GeI6TlY [P312] by HSE06 hybrid DFT → average volume per atom 44.8 Å3/atom
SrLiAs [P63/mmc] by DFT (PBEsol) → average volume per atom 23.0 Å3/atom [expt.: SrLiAs (Pnma): volume = 23.13 Å³/atom (295 K, diffraction)]
ordered Mg0.25Hg0.5Zn0.25S [I-42m] by PET-OMat-S (machine-learned potential) → average volume per atom 24.1 Å3/atom
Al3Ru2 [P-3m1] by HSE06 hybrid DFT → average volume per atom 15.1 Å3/atom
β-NOTa [P21/c], (001) plane strained biaxially by -1% by vdW-DF2 → average volume per atom 11.3 Å3/atom [expt.: unstrained NOTa (P21/c): volume = 10.66 Å³/atom (diffraction)]
Ti2Zn [P-62m] by DFT (PBEsol) → average volume per atom 15.6 Å3/atom
ordered PbSe0.5Te0.5 [P4/nmm], (001) plane strained biaxially by +0.8% by HSE06 hybrid DFT → average volume per atom 32.6 Å3/atom
GaAuBi2 [R3m], at 6 GPa by r2SCAN+D4 → average volume per atom 28.2 Å3/atom
AlB2N3 [Imm2], (010) plane strained biaxially by +2% by optB88-vdW → average volume per atom 7.7 Å3/atom
BeTe2Zn [R3m], (0001) plane strained biaxially by +2.4% by PBEsol+D3(BJ) → average volume per atom 24.8 Å3/atom
Au3Ga3S3Te2Se [P31m] by rVV10 → average volume per atom 24.9 Å3/atom
Li2NaS4Ta [P-42m], (001) plane strained biaxially by +3% by r2SCAN meta-GGA → average volume per atom 33.6 Å3/atom
MoRuTaV [F-43m] by DFT (PBEsol) → average volume per atom 14.7 Å3/atom
Rh2Ti [Cmmm] by PET-OMAD-S (machine-learned potential) → average volume per atom 13.9 Å3/atom
AgHgSr2 [Amm2] by DFT (PBEsol) → average volume per atom 31.2 Å3/atom
La2Cu2GeSi [P4mm] by r2SCAN+SOC → average volume per atom 21.5 Å3/atom
Ti3B4 [Immm] by AM05 → average volume per atom 9.5 Å3/atom
CoCuGe4Mn2Y2 [C222] by HISS → average volume per atom 17.9 Å3/atom
Mg2PtSrZn [I4mm] by r2SCAN meta-GGA → average volume per atom 22.9 Å3/atom
AlAs4BIn2 [Amm2], under an applied pressure of 1 GPa by DFT (PBEsol) → average volume per atom 22.4 Å3/atom
Al2Ru [I4/mmm], under uniaxial strain of +2.25% in the [001] direction by HISS → average volume per atom 13.6 Å3/atom
BaClSTl [R3m] by optPBE-vdW → average volume per atom 35.0 Å3/atom
MgScY2 [P4/mmm] by HSE06 hybrid DFT → average volume per atom 28.9 Å3/atom
InS2Sc [R-3m] by r2SCAN meta-GGA → average volume per atom 22.7 Å3/atom